DFT results

O5Ta2 in No. 55 by DFT-PBE → formation enthalpy -2.80 eV atom⁻¹ [experiment: O5Ta2 (phase not stated): formation enthalpy -488.8 kcal/mol, or -3.028 eV/atom (298 K, combustion calorimetry)]
TiSiO4 in P-421m by SevenNet-0 (machine-learned potential) → K0 244 GPa
O6SnSr2Ti in No. 225, +1% biaxial strain parallel to (110), zero out-of-plane strain by DFT-PBE → strain energy 2.664 meV per atom, mean in-plane stress (negative in compression) 3.558 GPa
HfMoSe3Te in No. 156 by r²SCAN+rVV10 → calculated E_gap 0.00 eV
rhombohedral Sb in No. 166, under 1.5 GPa by PBE+D3(BJ) → volume per atom 29.3 Å^3/atom [experiment: Sb (R-3m) at ambient pressure: volume 29.99 Å³/atom (78 K, diffraction)]
Ba3Nb2O9Sn in No. 65, constrained to the Ba3Ti2SnO9 lattice by DFT-PBE → calculated E_gap 0.00 eV
high quartz (O2Si), +3% biaxial strain parallel to (10-10), zero out-of-plane strain by non-SCC DFTB (tight binding) → strain energy 23.95 meV per atom, mean in-plane stress (negative in compression) 9.327 GPa
Al4As3In2Sb3 in No. 8 by DFT-PBEsol → average electron effective mass 0.06 m_e
wurtzite InN, +2% (0001) biaxial strain by GFN1-xTB (tight binding) → frequency of the lowest Γ-point optical mode (negative values denote imaginary frequencies) 67.37 cm⁻¹
CrMnO4 in No. 65, uniaxially strained by +2.4% along [001], zero transverse strain by DFT-PBE → N(E) within ~0.2 eV of EF 0.287 states/eV per atom, spin polarization P close to the Fermi level -80.07 %, maximum site-projected spin moment 2.532 μB, strain energy 6.994 meV per atom, σ (uniaxial, tension positive) 10.23 GPa
C4GeSi4Sn in No. 156, -2% (10-10) biaxial strain by DFT-PBEsol → volume per atom 12.8 Å^3/atom
LiNbO3 in No. 12, +1% (001) biaxial strain by DFT-PBE → volume per atom 13.0 Å^3/atom [experiment: unstrained LiNbO3 (R3c): volume 10.55 Å³/atom (diffraction)]
GeHfN4O2Si2 in No. 1 by MACE-MPA-0 (machine-learned potential) → modulus of rigidity (Hill average) 45.55 GPa, Young's modulus (Voigt–Reuss–Hill average) 117.1 GPa, isotropic Poisson ratio (VRH) 0.286, longitudinal sound speed in the polycrystalline material 5.718 km s⁻¹, polycrystalline transverse sound velocity 3.132 km s⁻¹, θD from elastic constants 430.0 K
AlGaS3 in No. 8 by PBE+D3(BJ) (remark: doubtful) → hole eff. mass (directional harmonic avg.) 1.083 m_e
TaTi in No. 65, constrained to the TiMo lattice by DFT-PBE → frequency of the lowest Γ-point optical mode (negative values denote imaginary frequencies) -64.56 cm⁻¹
PtTe in No. 166, +1% (0001) biaxial strain by PBE+D3(BJ) → N(E) within ~0.2 eV of EF 0.491 states/eV per atom, average vF 7.973 10⁵ m/s, strain energy 2.064 meV per atom, mean in-plane stress (negative in compression) 1.532 GPa